DFT results

According to RPBE, In2NBr (space group R3m) has a calculated smallest direct gap of 0.641 eV.
According to LDA, alpha-LiAlO2 (space group R-3m) has a static dielectric constant of 10.8.
At the PBEsol level, copper(I) aluminate (space group Pna21, No. 33) (+3% equibiaxial strain in (010)) shows a longest distance from Al to its first shell of neighbours of 1.799 Å and a strain normal to the (010) plane of -3.051 %.
At the PW91 level, 2H-LiNbS2 shows a calculated smallest direct gap of 1.556 eV.
At the LDA level, Cu3Au-type TiPt3 (keeping the VPt3 lattice) shows a density of states within about 0.2 eV of the Fermi level of 0.431 states/eV per atom, a mean Fermi velocity of 2.667 10⁵ m/s, a shear modulus (Hill average) of 142.4 GPa, a Young's modulus (Hill average) of 371.8 GPa, an elastic constant C11 of 453.2 GPa and an elastic constant C12 of 252.0 GPa.
According to HSE06@PBE, a 2D form of CaH2O2 (strained -3% along both in-plane axes) has a calculated band gap of 5.36 eV.
According to SevenNet-l3i5 (machine-learned potential), ordered Hg0.5Zn0.5S (space group P3m1, No. 156) (keeping the HgZnSe2 lattice) has a lowest optical phonon at the zone centre (negative if imaginary) of 45.87 cm⁻¹.
At the PBE0 level, ordered PbHf0.5Ti0.5O3 (space group P4mm, No. 99) shows a calculated band gap of 3.60 eV.
According to r²SCAN, IrNi3SiGe3 (space group Pm) has a density of states within about 0.2 eV of the Fermi level of 0.283 states/eV per atom.
At the PBEsol level, the tantalum titanium silicide TaTiSi4 (space group Amm2, No. 38) shows a volume of 14.3 Å³/atom.
At the r²SCAN level, ordered Ga0.5Al0.5Sb (space group Cm, No. 8) shows a density of states within about 0.2 eV of the Fermi level of 0.362 states/eV per atom and a mean Fermi velocity of 9.756 10⁵ m/s.
At the PBE+D3(BJ) level, Zr3S2Se4 (space group C2/m, No. 12) shows a formation energy of -1.45 eV/atom.
According to PBE, RbYOSe (space group Pmm2, No. 25) (remark: without LO-TO splitting) has a highest zone-center phonon of 400 cm-1.
At the optB88-vdW level, Cd4PTe2Br (space group Pmm2) (+2.4% uniaxial strain along [100], other dimensions held) shows a calculated smallest direct gap of 0.258 eV.
At the PBEsol level, alpha-quartz silicon dioxide (+1.5% equibiaxial strain in (11-20)) shows a calculated band gap of 5.72 eV. In the lab, unstrained SiO2 (quartz, P3121) shows a band gap of 9.0 eV (approximate).
According to PBEsol, Sr2TiFeO6 (space group P4/mmm) (on the lattice of Sr2RuFeO6) has a density of states within about 0.2 eV of the Fermi level of 0.189 states/eV per atom, a spin polarisation near the Fermi level of -48.66 % and a largest spin moment on one atom of 2.586 μB.
According to PBE+D3(BJ), ZrSSe (space group P3m1, No. 156) has a density of 4.804 g/cm³, a mean distance to the nearest neighbour of 2.595 Å, a lattice constant a of 3.686 Å, a lattice constant c of 11.88 Å and a mean distance from the Zr site to its 6 nearest neighbours of 2.619 Å.
According to PBEsol, the Mn-Pt-Ni compound MnPt5Ni6 (space group P4/mmm, No. 123) (+2% equibiaxial strain in (001), other strain components zero) has a density of states within about 0.4 eV of the Fermi level of 1.460 states/eV per atom, a spin polarisation near the Fermi level of -28.60 %, a largest spin moment on one atom of 3.446 μB, an energy relative to the unstrained cell of 14.79 meV/atom and a mean in-plane stress, positive in tension of 9.125 GPa.
At the PBE level, Nb4AsP3 (space group C2) (+1.2% uniaxial strain along [010]) shows a volume of 16.5 Å³/atom.
At the MACE-MPA-0 (machine-learned potential) level, zinc metastannate (space group C2/m, No. 12) (uniaxial strain ε = +1.5% along [001]) shows a volume of 12.8 Å³/atom.
At the PBE level, the molybdenum nickel silicide MoNiSi (space group F-43m, No. 216) shows a density of states within about 0.2 eV of the Fermi level of 0.980 states/eV per atom, a mean Fermi velocity of 2.078 10⁵ m/s, a spin polarisation near the Fermi level of 22.08 % and a largest spin moment on one atom of 0.967 μB.
At the GFN1-xTB (tight binding) level, cubic gallium(III) nitride shows a volume of 12.9 Å³/atom. As measured, GaN (P63mc) has a volume of 11.52 Å³/atom (diffraction).
At the PBE level, the yttrium scandium oxide YSc3O6 (space group R3, No. 146) shows a lattice constant a of 5.468 Å, a lattice constant c of 14.46 Å, a density of 4.255 g/cm³ and a mean distance to the nearest neighbour of 2.089 Å.
At the PET-OMat-S (machine-learned potential) level, Ti3P2S3 (space group P-62m, No. 189) (remark: without LO-TO splitting) shows a highest zone-center phonon of 406 cm-1.